First-principles data

Q: What does r2SCAN give for AgCo4Ni3 (P3m1)?
A: The total magnetic moment per atom is 1.14 μ_B/atom.

Task: estimate the PBEsol result for Al2CoPt3 (P4mm).
Answer: ΔEf -0.64 eV per atom

Q: What does r2SCAN give for FNa3O4Se (I4/mcm)?
A: The electron effective mass m* is 0.62 m0.

Q: What does SevenNet-0+D3(BJ) (machine-learned potential) give for C5H5NO3 (Pnma) (P = 4 GPa)?
A: The atomic volume is 8.2 Å^3/atom.
In the lab, C5H5NO3 (Pnma) at ambient pressure shows a volume of 10.29 Å³/atom (293 K, diffraction).

Q: What does PBEsol give for Co3O7P (R3m) (remark: not the ground state)?
A: The unit-cell parameter a is 7.779 Å, the unit-cell edge length c is 6.421 Å, the volumetric mass density is 4.734 g/cm3 and the average distance from each atom to its closest neighbor is 1.683 Å.

Q: What does r2SCAN give for AlBCu2Se4 (Ama2)?
A: The ΔEf is -0.42 eV per atom.

Q: What does PBEsol give for HfTa (Pm-3m) (-1.5% equibiaxial strain in (001))?
A: The volumetric mass density is 15.50 g/cm3, the average distance from each atom to its closest neighbor is 2.926 Å, the distance from tantalum to the closest atom in its first coordination shell is 2.926 Å, the longest Ta–neighbour distance in the first coordination sphere is 2.926 Å and the out-of-plane strain normal to (001) is 2.918 %.

Q: What does LDA give for PdSrTl (P-62m) (remark: doubtful)?
A: The DOS within ~0.2 eV of EF is 0.425 states/eV per atom.

Task: estimate the EAM (force field) result for NiPtPd4Au2 (I4/mmm) (remark: without LO-TO splitting).
Answer: ω_max(Γ) 206 1/cm

Q: What does r2SCAN-L give for rock-salt LaSb (Fm-3m)?
A: The atomic volume is 34.9 Å^3/atom.
When it is measured, the volume is 34.17 Å³/atom (diffraction).

Task: estimate the rev-vdW-DF2 result for MoS6SnV (P3m1) (P = 3 GPa).
Answer: total magnetic moment per atom 0.11 μ_B/atom

Task: estimate the HSE06 result for La4PSnTe2 (P2/m).
Answer: atomic volume 32.8 Å^3/atom